Calculated properties

Task: estimate the PBE result for Zn4S3Se [P3m1].
Answer: computed Eg^dir 1.447 eV

Q: What does MACE-MPA-0 (machine-learned potential) give for In3Li5O4 [C2/m, #12]?
A: The shear modulus (VRH average) is 15.69 GPa and the modulus of elasticity (Hill average) is 40.30 GPa.

Q: What does SevenNet-l3i5 (machine-learned potential) give for HfSnGe2O8 [I-4, #82]?
A: The bulk modulus B0 is 194 GPa.

Q: What does PET-OMat-S (machine-learned potential) give for Ru2Co [Fmmm]?
A: The E_form is 0.45 eV atom⁻¹.

Task: estimate the PBE result for 8H-ZnS (uniaxial [0001] strain of +0.75%).
Answer: cell parameter a 3.839 Å, cell length c 25.34 Å, crystal density 4.003 g/cm³, ⟨dNN⟩ 2.357 Å, shortest S–X distance (X in the first shell) 2.357 Å and largest S–ligand distance in the first coordination shell 2.368 Å
Experiment gives unstrained ZnS (8H, P63mc) a = 3.82, c = 24.96 Å. Experiment gives unstrained ZnS (wurtzite, P63mc) a density of 4088 kg/m³ (298 K).

Task: estimate the PBE result for Fe3AgB2 [P6422, #181].
Answer: V/N 10.6 A^3/atom

Q: What does PBE give for Ta2O5 [Cmmm] (-3% uniaxial strain along [100]) (remark: without LO-TO splitting)?
A: The top zone-centre optical mode is 843 1/cm.

Task: estimate the r2SCAN result for ZrW2TiSi4 [Pmm2, #25] (under biaxial strain of +1% in the (100) plane, other dimensions fixed).
Answer: average DOS within approximately ±0.2 eV of the Fermi level 0.389 states/eV per atom

Q: What does HSE06@PBE give for GeSi2N4 [Pm, #6]?
A: The computed Eg^dir is 5.306 eV.

Q: What does rigid-ion Morse (force field) give for rutile SnO2 [P42/mnm, #136] (uniaxial [001] strain of +1.5%)?
A: The V/N is 12.0 A^3/atom.
Measurements on unstrained SnO2 (P42/mnm) find a volume of 11.92 Å³/atom (diffraction).

Task: estimate the PET-OMat-S+D3(BJ) (machine-learned potential) result for WZ GaAs (biaxially strained by +1.2% in the (0001) plane).
Answer: E_strained − E_unstrained 3.331 meV/atom and mean in-plane stress σ∥ (positive = tensile) 1.867 GPa

Task: estimate the GFN1-xTB (tight binding) result for ordered Ge0.75Sn0.25 [P-4m2, #115] (remark: without LO-TO splitting).
Answer: top zone-centre optical mode 234 1/cm

Task: estimate the PBE result for tetragonal K2SnCl6 [P4/mnc] (+3.6% biaxial strain in the (001) plane, other dimensions held).
Answer: E_strained − E_unstrained 3.825 meV/atom and mean in-plane stress σ∥ (positive = tensile) 0.485 GPa

Task: estimate the PBE result for MnPdPt2 [P4mm, #99].
Answer: V/N 15.2 A^3/atom

Task: estimate the PET-OMAD-S (machine-learned potential) result for B2 MgSc [Pm-3m, #221] (in the MgLu lattice) (remark: without LO-TO splitting).
Answer: top zone-centre optical mode 230 1/cm

Q: What does revPBE give for Pd [Fm-3m] (at 1.5 GPa)?
A: The average DOS within approximately ±0.2 eV of the Fermi level is 2.169 states/eV per atom and the average Fermi velocity is 2.892 10⁵ m/s.

Q: What does r2SCAN give for TiNbC2 [P4/mmm, #123]?
A: The bulk modulus B0 is 290 GPa.

Q: What does PET-MAD-S 1.6 (machine-learned potential) give for Ga2BP3 [Imm2, #44]?
A: The θD from the mean sound velocity is 544.6 K.

Task: estimate the HSE06@PBE result for orthorhombic Sb2Se3 [Pnma, #62].
Answer: computed Eg 1.35 eV
In the lab, Sb2Se3 (Pnma) shows a band gap of 1.2 eV (orthorhombic, 0 K, approximate).

Q: What does PBE give for NiAsP4 [Pna21, #33]?
A: The E_form is -0.03 eV atom⁻¹.

Task: estimate the PBE result for Ba2H6CoO6 [P21/c, #14] (biaxially strained by +2.4% in the (010) plane).
Answer: largest on-site spin moment 2.447 μ_B, E_strained − E_unstrained 2.356 meV/atom and mean in-plane stress σ∥ (positive = tensile) 1.355 GPa

Q: What does r2SCAN+D3(BJ) give for BeZnSeTe [P3m1, #156] (remark: doubtful: it includes the strain energy of another functional's geometry)?
A: The E_form is -0.65 eV atom⁻¹.

Q: What does LDA give for ordered Co2Ge0.5Si0.5 [P-6m2, #187] (in the Pd4GeSi lattice)?
A: The computed Eg is 0.00 eV.

Q: What does PBEsol give for PdNiSn2 [Pmc21, #26] (uniaxial [010] strain of -3%)?
A: The cell parameter a is 3.859 Å, the unit cell dimension b is 6.033 Å, the cell length c is 6.033 Å, the crystal density is 9.519 g/cm³, the ⟨dNN⟩ is 2.581 Å and the shortest Sn–X distance (X in the first shell) is 2.556 Å.